- KCuZrSe3 (Cmcm), Zr vacancy: HSE06 transition level above valence band (0/-4) 0.30 eV, transition level below conduction band (0/-4) 0.71 eV
- film of PbS(110) on Lu2O3(110): r²SCAN+rVV10 with HSE06 band edges (remark: this method missed its lab check) conduction offset (film less substrate) -3.00 eV
- Pd(001) on TiO2(110) (rutile structure): r²SCAN+rVV10 (remark: this method failed a lab check: a work of adhesion's change between two substrates) work of separation 0.95 J/m², work of adhesion (at most twice the metal's surface energy) 0.95 J/m², contact angle 122 degrees
- Mo2CrGa (Ama2): r²SCAN + SOC magnetic anisotropy constant 0.37 MJ/m³, magnetic anisotropy energy 0.13 meV per magnetic atom
- Hg2P2O7·2H2O (P-1), H_i: r²SCAN with HSE06 band edges zero phonon line (hole capture at charge 0) 2.93 eV, relaxation energy (hole capture at charge 0) 1.26 eV, mean phonon energy (hole capture at charge 0) 63 meV, classical barrier to nonradiative capture (hole capture at charge 0) 0.56 eV, emission peak if radiative (hole capture at charge 0) 1.68 eV, emission width at 300 K (hole capture at charge 0) 0.72 eV
- La2IrPd3Ga4 (P-4m2): r2SCAN field gradient Vzz (Ir) 5.17 ×10²¹ V/m², field gradient's asymmetry (Ir) 0.00
- Sr3Au2Sn7 (P2/m), 197Au Mössbauer spectrum: r2SCAN quadrupole splitting (Au) -0.30 mm/s, field gradient Vzz (Au) -2.75 ×10²¹ V/m², field gradient's asymmetry (Au) 0.40
- a-Si–O (33.3 at.% Si and 66.7 at.% O), I_O: HSE06 (remark: this method missed its lab check; a learned potential made the glass; HSE06 spreads holes too much in silica) standard deviation over sites of the vertical level above valence band (charge +1 to 0) 0.12 eV, standard deviation over sites of the vertical level above valence band (charge -1 to 0) 0.23 eV
- Ni4IrZn3 (Pmma): r2SCAN field gradient Vzz (Ir) 5.63 ×10²¹ V/m², field gradient's asymmetry (Ir) 0.28, quadrupole coupling size (Ir) 111 MHz, highest NQR line (Ir) 56.3 MHz
- Ca3Ni8Pt (R-3m): r2SCAN field gradient Vzz (Pt) -34.1 ×10²¹ V/m², field gradient's asymmetry (Pt) 0.00
- Sc2Fe3Ga (R-3m): r²SCAN + SOC magnetic anisotropy constant 0.72 MJ/m³, magnetic anisotropy energy 0.14 meV per magnetic atom
- V5MoCr4 (P4/mmm): r²SCAN + SOC magnetic anisotropy constant -0.098 MJ/m³, magnetic anisotropy energy -0.0089 meV per magnetic atom
- Cmcm DyCl3(010) on Fm-3m PbS(111): r²SCAN+rVV10 with HSE06 band edges (remark: 4f levels left out; this method missed its lab check) conduction offset (film less substrate) 0.20 eV
- AlGaN2(0001)–TaNi2 interface: r2SCAN interface energy 1.25 J/m²
- stannite-type CZGeSe, structure from HSE06 relaxation: G0W0@r²SCAN, plus r²SCAN's shift by spin-orbit coupling theoretical band gap 0.65 eV; vs measured: Cu2ZnGeSe4 (tetragonal): band gap 1.63 eV
- ErBi2O4I (P4/mmm): r2SCAN hole Frohlich coupling 2.92, hole polaron binding 120 meV, hole polaron mass 2.2 m_e
- ZnTe (P63mc): r²SCAN+rVV10 rms displacement along one axis at 0 K (Te) 0.040 Å
- SmRh4B4 (P42/nmc): r2SCAN lowest plasmon 13.01 eV, width of hyperbolic range 0.00 eV
- Cs4Au6Se5 (P31m): r²SCAN+rVV10 field gradient Vzz (Au) -48.2 ×10²¹ V/m², field gradient's asymmetry (Au) 0.12, quadrupole coupling size (Au) 638 MHz, highest NQR line (Au) 320 MHz
- Na3VO4·3H2O (R3): r2SCAN rms displacement along one axis at 0 K (Na) 0.067 Å, rms displacement along one axis at 0 K (V) 0.041 Å, rms displacement along one axis at 0 K (O) 0.066 Å, rms displacement along one axis at 0 K (H) 0.130 Å
- BiTeBr/phosphorene van der Waals heterostructure: r²SCAN+rVV10 with HSE06 band edges (remark: unreliable, as it has next to no gap; this method failed a lab check: barrier for holes) hole barrier from the lower sheet into the upper 1.486 eV
- LiH2C5O4 (P-1), evaluated at temperature T = 300 K: r2SCAN lattice thermal conductivity within one 100 nm grain (a) 1.3 W/(m K), lattice thermal conductivity within one 100 nm grain (b) 2.3 W/(m K), lattice thermal conductivity within one 100 nm grain (c) 1.2 W/(m K)
- Bi2Ge3S6 (C2/m), free holes: r²SCAN + SOC (remark: The undoped crystal's own electrons and holes change the coefficient by 10 μV/K or more up to 10¹⁸ per cm³ at 300 K, up to 10¹⁹ at 600 K and up to 10²⁰ at 900 K, and the second set's often at heavier doping and lower temperature too. Those values, of which some even have their sign reversed, hang on the gap, and on giving electrons and holes the same relaxation time. r2SCAN usually makes a gap too narrow. HSE06 gives these bands a gap of 0.38 eV) Seebeck coefficient at 900 K (doping 1e+19 per cm³) -11 μV/K
- ordered inverse spinel dimagnesium titanate, Vac_Ti: r²SCAN with HSE06 band edges transition level above valence band (+2/+1) 0.86 eV, transition level below conduction band (+2/+1) 4.37 eV
- CaAu2Ga2 (I4/mmm): r2SCAN field gradient Vzz (Au) -11.3 ×10²¹ V/m², field gradient's asymmetry (Au) 0.00
- Sr3ZnPdO6 (R-3c), Vac_O: r²SCAN with HSE06 band edges unpaired electrons (charge -2) 2
- Al2AsP (I-42d): r2SCAN (remark: signs depend on the cell's orientation) Pockels coefficient (r41) 0.89 pm/V, Pockels coefficient (r63) 0.89 pm/V
- CuICl2 (P-1): r2SCAN Curie Weiss temperature 7.2 K
- triclinic bismuth orthoniobate, Cl_O, 2i site, fractional coordinates 0.49, 0.1, 0.32, growth regime where this defect forms most readily: r²SCAN with HSE06 band edges (remark: further charges may be stable) formation energy with Fermi level in mid gap 1.04 eV
- Bi2Sn4Se7 (C2/m): r²SCAN + SOC (remark: The undoped crystal's own electrons and holes change the coefficient by 10 μV/K or more up to 10²⁰ per cm³ at 300 K, up to 10²⁰ at 600 K and up to 10²¹ at 900 K, and the second set's often at heavier doping and lower temperature too. Those values, of which some even have their sign reversed, hang on the overlap, and on giving electrons and holes the same relaxation time. r2SCAN can close a real gap. HSE06 gives these bands no gap) undoped Seebeck coefficient (third, 300 K) 35 μV/K
- Sm2Ti2O5S2 (I4/mmm), structure relaxed at the r²SCAN level: G0W0@PBE (remark: 4f levels left out) theoretical band gap 2.37 eV; vs measured: band gap 2.13 eV
- Ca2MnIr3 (R-3m): r2SCAN field gradient Vzz (Ir) -24.3 ×10²¹ V/m², field gradient's asymmetry (Ir) 0.47, quadrupole coupling size (Ir) 480 MHz, highest NQR line (Ir) 249 MHz